With AM05, we obtain for ordered Zr0.125Ti0.875Si in Amm2 (remark: doubtful: it includes the strain energy of another functional's geometry) an energy of formation of -0.63 eV per atom. With DFT-PBE, we obtain for CoTi in Pm-3m an energy of formation of -0.39 eV per atom. When it is measured, the formation enthalpy is -82.6 kJ/mol, or -0.428 eV/atom (298 K, direct synthesis calorimetry). Calculations on ordered Sn1.5Ge1.5N4 in R-3m with PET-OMAD-S (machine-learned potential) yield an energy of formation of 0.03 eV per atom. With MACE-MPA-0 (machine-learned potential), we obtain for InGaAl2Sb4 in P3m1 (P3m1 chemical order, 30% hetero-pairs) an energy of formation of -0.15 eV per atom. With DFT (LDA), we obtain for Au2Ga in P63/mmc (remark: doubtful: it includes the strain energy of another functional's geometry) an energy of formation of -0.08 eV per atom. With PET-OMat-S (machine-learned potential), we obtain for In7AlP7As in Pm an energy of formation of -0.27 eV per atom. Calculations on InGa4AlSb6 in P3m1 with PET-MAD-S 1.6 (machine-learned potential) yield an energy of formation of -0.22 eV per atom. Calculations on Sr3CuFe2O6 in P4/mmm with DFT-PBE yield an energy of formation of -1.87 eV per atom.